DFT results

formula, space group, case, experiment, method, remark, calculated minimum direct band gap [eV]
MgZn2S2Se, P3m1, -, -, HSE06@PBE, -, 2.628
Si2GeO6, C222, "+2% (010) biaxial strain, out-of-plane dimension fixed", -, mBJ, -, 7.059
ordered MoSe0.5Te1.5, P3m1, -0.5% (0001) biaxial strain, -, DFT (LDA), -, 0.866
Ba2ZrSnO6, P4/mmm, [100] axis strained uniaxially by -0.5%, "unstrained BaZr0.5Sn0.5O3 (alloy, Pm-3m): band gap = 4.2 eV (UV-vis diffuse reflectance at room temperature)", HSE06@PBE, -, 4.289
Bi2O2Te, I4/mmm, -, -, r²SCAN+D4, -, 1.456
monoclinic silver antimony disulfide, C2/c, [001] axis strained uniaxially by -0.75%, "unstrained AgSbS2 (miargyrite, C2/c): band gap = 1.7 eV", PBE0@PBE, -, 2.998
FeSi-type ruthenium monosilicide, -, -, band gap = 0.31 eV (activated resistivity), DFT-HSE06, "doubtful: the step to a band edge, which was taken from another method's bands, may not hold here", 0.697
wurtzite GaSb, P63mc, -, "GaSb (P63mc): band gap = 0.84 eV (nanostructure, monochromated valence EELS onset)", DFT-r2SCAN, -, 0.376
Mg7PbSe6Te2, Amm2, [001] axis strained uniaxially by -1.2%, -, DFT-r2SCAN, -, 2.289
rutile-type calcium dibromide, P42/mnm, [110] axis strained uniaxially by -1%, -, rSCAN, -, 4.984
SnGeSi10, Cm, -, -, PBE0@PBE, -, 1.510
zirconium trisulphide (ZrS3), P21/m, -, "smallest direct gap = 2.57 eV (ZrSe3 type, single crystal, E perpendicular to b, optical absorption)", DFT-HSE06, -, 2.079
ordered Cd0.5Zn0.5S, R3m, -3% (0001) biaxial strain, -, HSE06@PBE, -, 2.183
Al3P2As, P3m1, -1.5% uniaxial strain along [1-100], -, PBE0@PBE, -, 3.225
Pb2HfTiO6, R3m, -, -, LAK, -, 3.273
ScAlO3, R3c, at 6 GPa, -, GW (G₀W₀@PBE), -, 7.535